Calculated properties

## Cs2ZnGe3Se8 (P212121, orthorhombic), geometry: r2SCAN-rVV10
HSE06 with spin-orbit coupling results
theoretical E_g: 2.3 eV
measured: band gap = 2.31 eV (orthorhombic)

## ZrGeTe4 (Cmc21), on the r2SCAN+rVV10 structure
DD-RSH-CAM results
remark: without spin–orbit coupling, which may invert its bands
theoretical E_g: 0.7 eV
measured: band gap = 0.5 eV (photoresponse onset)